SrIrNi in Imma
functional: PBEsol
volume: 17.4 Å³ per atom

BaAl2O4 in P6322, +1.2% biaxial strain in the (0001) plane
functional: optPBE-vdW
volume: 15.6 Å³ per atom
observed: unstrained BaAl2O4 (P6322): volume = 14.82 Å³/atom (diffraction)

CaN₆ in P2₁/m
functional: PET-OMat-S (machine-learned potential)
volume: 13.8 Å³ per atom

Li₃VO₄ in P2/c, -1% uniaxial strain along [010]
functional: r2SCAN
volume: 8.3 Å³ per atom
observed: unstrained Li3VO4 (Pmn21): volume = 10.65 Å³/atom (diffraction)

K₃O₄F in I4/mmm
functional: SevenNet-0 (machine-learned potential)
volume: 18.8 Å³ per atom

4Hb-TaSe₂, -1.2% biaxial strain in the (10-10) plane
functional: r2SCAN+D3(BJ)
volume: 21.5 Å³ per atom
observed: unstrained TaSe2 (P63/mmc): volume = 21.75 Å³/atom (diffraction)

Te in R3̄, at 1 GPa
functional: PET-OMAD-S (machine-learned potential)
volume: 31.5 Å³ per atom
observed: Te (P3121) at ambient pressure: volume = 34.00 Å³/atom (diffraction)

ramsdellite TiO₂ in Pnma, +3% uniaxial strain along [010]
functional: PBEsol
volume: 11.5 Å³ per atom
observed: unstrained TiO2 (Pnma): volume = 11.43 Å³/atom (diffraction)

ScNiBi2 in P4/nmm, at 1 GPa
functional: r2SCAN
volume: 22.0 Å³ per atom

Ag₃Cd₂BiO₆ in C2/m
functional: r2SCAN
volume: 15.7 Å³ per atom

Ba₂ScS₄ in I4/mmm
functional: r2SCAN
volume: 27.6 Å³ per atom

Ta₄Ga₃Al in Pmm2
functional: PBEsol
volume: 16.0 Å³ per atom